{"formula": "Mg2CoBiO6", "sg": "Cmcm", "xc": "PBE+U", "magnetic moment [μB per atom]": 0.00}
{"formula": "L12 MnNi3", "sg": "Pm-3m", "xc": "SCAN", "magnetic moment [μB per atom]": 1.39, "lab value": "saturation moment per atom = 1.02 μB (Cu3Au type (L1_2))"}
{"formula": "KLaCrO4", "sg": "Cmmm", "case": "spins ferromagnetic", "xc": "HSEsol", "magnetic moment [μB per atom]": 0.29}
{"formula": "CrTiCN", "sg": "P4/mmm", "xc": "DFT-PBEsol", "magnetic moment [μB per atom]": 0.30}
{"formula": "RhCo", "sg": "R-3m", "xc": "vdW-DF-cx", "magnetic moment [μB per atom]": 0.99}
{"formula": "thiospinel zinc thiochromite", "case": "-0.5% uniaxial strain parallel to [001]", "xc": "WC", "magnetic moment [μB per atom]": 0.86, "lab value": "unstrained ZnCr2S4 (Fd-3m): saturation moment per atom = 0.8571 μB (single crystal, in a saturating field, 1.5 K, pulsed-field magnetisation)"}
{"formula": "ordered FeSn0.25Ge1.75", "sg": "Amm2", "case": "-1% isotropic strain within the (100) plane", "xc": "DFT (LDA)", "magnetic moment [μB per atom]": 0.40}
{"formula": "Mn2NiGaN", "sg": "P4/mmm", "xc": "BLYP", "magnetic moment [μB per atom]": 0.81}
{"formula": "WVSeTe3", "sg": "P3m1", "case": "at the lattice parameters of WMoSeTe3", "xc": "DFT (LDA)", "magnetic moment [μB per atom]": 0.12}
{"formula": "FeCuHgAl", "sg": "P4mm", "case": "at a pressure of 8 GPa", "xc": "DFT-PBE", "magnetic moment [μB per atom]": 0.51}
{"formula": "Na8MnO6", "sg": "P63cm", "xc": "PBE+U", "magnetic moment [μB per atom]": 0.20}
{"formula": "vanadium disulfide", "case": "2D slab, at the lattice parameters of VSe2", "xc": "WC", "remark": "doubtful", "magnetic moment [μB per atom]": 0.15}
{"formula": "BaNi8As4", "sg": "I4/m", "xc": "DFT-PBE", "magnetic moment [μB per atom]": 0.00}
{"formula": "Mn3NiO", "sg": "P4/mmm", "xc": "DFT-PBEsol", "magnetic moment [μB per atom]": 1.46}
{"formula": "NiFe", "sg": "Pm-3m", "xc": "DFT-PBEsol", "magnetic moment [μB per atom]": 1.73, "lab value": "Fe0.5Ni0.5 (alloy, Fm-3m): saturation moment per atom = 1.69 μB (experimental value quoted from Swartzendruber et al.)"}
{"formula": "VSnS3Se", "sg": "P3m1", "xc": "DFT (LDA)", "magnetic moment [μB per atom]": 0.18}
{"formula": "LaBCrO5", "sg": "P31", "xc": "DFT-r2SCAN", "magnetic moment [μB per atom]": 0.25}
{"formula": "ordered NaMnP0.25As0.75", "sg": "Pmm2", "case": "FM ordering", "xc": "DFT-PBEsol", "magnetic moment [μB per atom]": 0.52}
{"formula": "MnCoPd3Ni3", "sg": "P-4m2", "case": "-1.5% isotropic strain within the (100) plane", "xc": "PW91", "magnetic moment [μB per atom]": 1.05}
{"formula": "TiMn2", "sg": "P63/mmc", "xc": "DFT-PBE", "remark": "doubtful", "magnetic moment [μB per atom]": 0.00}
{"formula": "NiPt", "sg": "R-3m", "xc": "DFT-r2SCAN", "magnetic moment [μB per atom]": 0.56, "lab value": "NiPt (disordered, Fm-3m): saturation moment per atom = 0.25 μB (disordered, vibrating sample magnetometer)"}
{"formula": "K3CrF6", "sg": "Fm-3m", "xc": "PBE+U", "magnetic moment [μB per atom]": 0.30}
{"formula": "Cr2GaAs", "sg": "P21", "case": "[100]–[010] shear strain: +6.75%", "xc": "DFT-PBEsol", "magnetic moment [μB per atom]": 0.28}
{"formula": "Ti3Se4", "sg": "C2/m", "xc": "DFT-PBEsol", "magnetic moment [μB per atom]": 0.03}
{"formula": "WTa5Cr2N8", "sg": "C2/m", "xc": "DFT-PBEsol", "magnetic moment [μB per atom]": 0.07}
{"formula": "CdCo3O4", "sg": "P-4m2", "xc": "DFT-PBE", "remark": "not the ground state", "magnetic moment [μB per atom]": 1.08}
{"formula": "YTiO3", "sg": "R3c", "xc": "DFT-HSE06", "magnetic moment [μB per atom]": 0.20, "lab value": "YTiO3 (Pnma): saturation moment per atom = 0.166 μB (single crystal)"}
{"formula": "Fe4RhCo3", "sg": "P4/mmm", "case": "at a pressure of 9 GPa", "xc": "revPBE", "magnetic moment [μB per atom]": 2.16}
{"formula": "MnSbSe2I", "sg": "C2/m", "case": "FM ordering", "xc": "DFT-PBEsol", "magnetic moment [μB per atom]": 1.00}
{"formula": "TiV2NbO8", "sg": "C2/m", "case": "+2.4% biaxial strain parallel to (010), zero out-of-plane strain", "xc": "DFT-PBE", "magnetic moment [μB per atom]": 0.25}
{"formula": "La2Co2Sn", "sg": "Cmce", "xc": "DFT-PBE", "magnetic moment [μB per atom]": 0.00}
{"formula": "Mn6AgZnN2", "sg": "P4/mmm", "xc": "DFT (LDA)", "magnetic moment [μB per atom]": 0.87}